Computed values

Calculations on C15 YbIr$_2$ with r2SCAN (remark: doubtful: two programs disagree under PBEsol) yield a mean atomic volume of 17.4 Å³ per atom. As measured, it has a volume of 17.42 Å³/atom (diffraction).